Benchmark for C18H18ClN3O4 (P1)

Volume: measured: 9.96 Å³/atom (120 K, diffraction) | calculated: r2SCAN+rVV10 9.53 Å³/atom